Computed values

Compound & Space group & experimental value & Method & Result \\
\hline
GdY3Au4 & Pm & - & r2SCAN & average Bader volume of Gd 18.7 Å³; average Bader volume of Y 16.2 Å³; average Bader volume of Au 31.1 Å³ \\
strontium zirconate & R-3c & SrZrO3 (Pnma): field gradient asymmetry 0.62 (for Sr, by nuclear magnetic resonance), quadrupole coupling 31.2 MHz (for Sr, for ⁸⁷Sr, by nuclear magnetic resonance) & r2SCAN & strontium electric field gradient (V_zz) 5.55 ×10²¹ V/m²; quadrupole asymmetry parameter for strontium 0.00; abs(C_Q) for Sr 40.9 MHz; highest nuclear quadrupole resonance frequency of strontium 6.82 MHz; zirconium electric field gradient (V_zz) 2.25 ×10²¹ V/m²; quadrupole asymmetry parameter for zirconium 0.00 \\
AgBi2SbTe4 & P2/m & - & r²SCAN+rVV10 & free-carrier plasma frequency 6.19 eV; rms band velocity at the Fermi level 10.0 ×10⁵ m/s; product of resistivity and mean free path 14.0 ×10⁻¹⁶ Ω m²; smallest principal plasma frequency 6.01 eV; maximum Drude plasma frequency 6.50 eV; resistivity–mean free path product along the best axis 13.0 ×10⁻¹⁶ Ω m² \\
Y4AlSb & F-43m & - & r2SCAN & saturation magnetic polarisation J_s 0.044 T; P(E_F) -14 % \\
LiPrGe2 & Pnma & - & r2SCAN & unscreened plasma energy of the conduction electrons 2.48 eV; minimum unscreened ħω_p over polarizations 1.85 eV; first (lowest) plasmon energy 14.63 eV; solar absorptance at zero transmittance 53 %; visible light transmission (VLT) through a 10 nm film 27 %; energy width ΔE of the hyperbolic window 0.00 eV \\
V5CrRu4 & P4/mmm & - & r2SCAN & B_0 215 GPa \\
Sr2Pt4GeSb3 & P-4m2 & - & r2SCAN & absorption cross section per particle volume (C_abs/V) for a small sphere immersed in water, 400 to 700 nm 26 μm²/μm³; absorption cross section per particle volume (C_abs/V) for a small sphere immersed in water, 700 to 1350 nm 7.0 μm²/μm³ \\
CaFePuO6 & P-31c & - & r²SCAN+U & calculated band gap 1.66 eV \\